Simulation summary

* Y₂Ir₄CuGe₃ (yttrium iridium copper germanide) in P4̄m2, no. 115: DFT (r2SCAN) bulk modulus 175 GPa
* Zr3Co2CuAl3 in P-62m: DFT (r2SCAN) mean Bader charge (Zr) 1.41 e, mean Bader charge (Co) -1.77 e, mean Bader charge (Cu) -2.57 e, mean Bader charge (Al) 0.63 e
* Mg₄VO₅ (magnesium vanadium oxide) in I4/m, no. 87: GW (G0W0@r2SCAN) calculated least direct gap 3.58 eV, calculated band gap with spin-orbit coupling 3.56 eV, quasiparticle weight at valence top 0.75, quasiparticle weight at conduction bottom 0.84
* Sr₄Ca₄Mn₇TiO₂₄ in Cm, no. 8: r2SCAN+U other spins edge below the valence band top 0.05 eV, other spins edge above the conduction band bottom 0.00 eV
* Pd₃SnTe (palladium tin telluride) in Pmmn, no. 59: r2SCAN+rVV10 unscreened plasma energy of free electrons 4.54 eV, least unscreened plasma energy over polarisations 2.01 eV, lowest plasmon 16.01 eV, plasmonic quality −ε1/ε2 at 633 nm 0.59, sunlight absorbed by an opaque piece 36 %, daylight through a 10 nm film 30 %
* intermetallic MgCuSn in P6̄2m, no. 189: DFT (r2SCAN) permittivity at 633 nm (ε1) -4.9, permittivity at 633 nm (ε2) 22
* Rb₃AcV₂O₈ (rubidium actinium vanadium oxide) in P3̄m1, no. 164: DFT (r2SCAN) r2SCAN gap without the coupling 4.02 eV
* K2TlYF6 in R3: r2SCAN shifted to the HSE06 gap onset of direct absorption at 1 per μm 6.30 eV, calculated onset above band gap 0.02 eV, onset of direct absorption at 10 per μm 6.51 eV, direct absorption at 589 nm 0.00 per μm, efficiency of an ideal solar cell 0.5 μm thick by direct absorption 0.0 %
* Eu₂Cu₆P₅ (europium copper phosphide) in I4/mmm, no. 139: DFT (r2SCAN) resistivity times mean free path along worst axis 48.7 ×10⁻¹⁶ Ω m², spin polarisation of current 9 %
* intermetallic Mn₃CoIr₁₂ in P4/mmm, no. 123: DFT (r2SCAN) magnetisation 0.004 T, spin polarisation at Fermi level -11 %
* RbPu₂O₇ (rubidium plutonium oxide) in Imma, no. 74: DFT (r2SCAN) calculated band gap 0.5 eV
* intermetallic LaScAg₂Sn₂ in P3m1, no. 156: DFT (r2SCAN) field gradient Vzz (La) -2.40 ×10²¹ V/m², field gradient's asymmetry (La) 0.00, quadrupole coupling size (La) 12.0 MHz, highest NQR line (La) 2.56 MHz, field gradient Vzz (Sc) -0.63 ×10²¹ V/m², field gradient's asymmetry (Sc) 0.00
* Y₄Au₂O (yttrium gold oxide) in P2₁/m, no. 11: DFT (r2SCAN) calculated band gap 0.0 eV
* Cs2TlUCl8 in P2/m: r2SCAN+U hole mass (along a) 1.5 m_e, hole mass (normal to the ab plane) 36 m_e
* P₂TeSe₆ in R3, no. 146: r2SCAN+rVV10 electron density of states mass 5.6 m_e, effective density of conduction states at 300 K 3.4e+20 per cm³, distance to the next conduction band 0.16 eV, hole mass 1.7 m_e, hole density of states mass 5.8 m_e, effective density of valence states at 300 K 3.5e+20 per cm³
* Ag2Zn9Ga in P4/mmm: DFT (r2SCAN) (remark: elastically unstable) density 8.09 g/cm³
* K3Cu3Nb2S8 in C2/c: r2SCAN+rVV10 distance to the next valence band 0.00 eV
* intermetallic Au₂Ga₁₃ in P1̄, no. 2: DFT (r2SCAN) states at Fermi level with spin-orbit coupling 0.35 per eV per atom
* intermetallic Mo₂Pd₆Ag in P6̄m2, no. 187: DFT (r2SCAN) plasma frequency 5.63 eV, rms Fermi velocity 5.00 ×10⁵ m/s, resistivity times mean free path 9.05 ×10⁻¹⁶ Ω m², lowest plasma frequency 3.56 eV, highest plasma frequency 6.42 eV, resistivity times mean free path along best axis 6.78 ×10⁻¹⁶ Ω m²
* intermetallic LaMg₄Ni₂ in P4₂/mnm, no. 136: DFT (r2SCAN) absorption of a small sphere in water (400 to 700 nm) 17 μm²/μm³, absorption of a small sphere in water (700 to 1350 nm) 4.2 μm²/μm³
* GaSb in P42/mnm: r2SCAN+rVV10 energy of formation -0.1 eV/atom; vs expt.: GaSb (F-43m): formation enthalpy = -41.9 kJ/mol
* B2 RuGa in Pm3̄m, no. 221: DFT (r2SCAN) elastic constant (C11) 332 GPa, elastic constant (C12) 175 GPa, elastic constant (C44) 124 GPa
* intermetallic BaAgAuIn in R3m, no. 160: DFT (r2SCAN) states at Fermi level with spin-orbit coupling 0.52 per eV per atom
* RbCrOsO₆ (rubidium chromium osmium oxide) in P312, no. 149: DFT (r2SCAN) field gradient Vzz (Rb) -5.03 ×10²¹ V/m², field gradient's asymmetry (Rb) 0.04, quadrupole coupling size (Rb) 16.2 MHz, highest NQR line (Rb) 8.11 MHz, field gradient Vzz (Cr) 0.44 ×10²¹ V/m², field gradient's asymmetry (Cr) 0.62
* CaIrGe (calcium iridium germanide) in P2₁/c, no. 14: DFT (r2SCAN) quadrupole coupling size (Ge) 44.7 MHz, highest NQR line (Ge) 6.98 MHz
* C10H9CdNO8 in P-1: r2SCAN+rVV10 volume 10 Å³/atom
* La6Sb3P2Te in C2/m: r2SCAN+rVV10 energy of formation -1.7 eV/atom
* K₂CdZr(C₂O₄)₄·8H₂O in I4̄, no. 82: r2SCAN+rVV10 distance to the next valence band 0.18 eV
* intermetallic Nb₂Co₂InBi in I4̄2d, no. 122: DFT (r2SCAN) electrons per atom (filled shells, In 5p) 2.4, band centre from the valence band top (filled shells, In 5p) -2.10 eV, electrons per atom (filled shells, Bi 6s) 1.5, band centre from the valence band top (filled shells, Bi 6s) -11.77 eV, electrons per atom (filled shells, Bi 6p) 3.5, band centre from the valence band top (filled shells, Bi 6p) -3.59 eV
* Y3Mg3PdZn2 in P-62m: DFT (r2SCAN) mean Bader charge (Y) 1.52 e, mean Bader charge (Mg) 1.28 e, mean Bader charge (Pd) -3.43 e, mean Bader charge (Zn) -2.48 e
* Rb2PrHoO4 in P2/m: DFT (r2SCAN) distance to the next valence band 0.00 eV
* intermetallic CaMg₂Au₄Al in R3̄m, no. 166: DFT (r2SCAN) width of hyperbolic range 0.00 eV, mean interband ε2 from 800 to 2500 nm 44